{"formula": "copper thallium aluminum sulfide Cu2TlAlS4", "sg": "I-42m", "xc": "r2SCAN", "average volume per atom [A^3/atom]": 20.2}
{"formula": "Ga2Se2Te", "sg": "I4_1md", "case": "ε_biax = +4.5% in the (100) plane", "xc": "LDA", "average volume per atom [A^3/atom]": 29.4, "measured": "unstrained Ga2Se2Te (I41md): volume 28.26 Å³/atom (diffraction)"}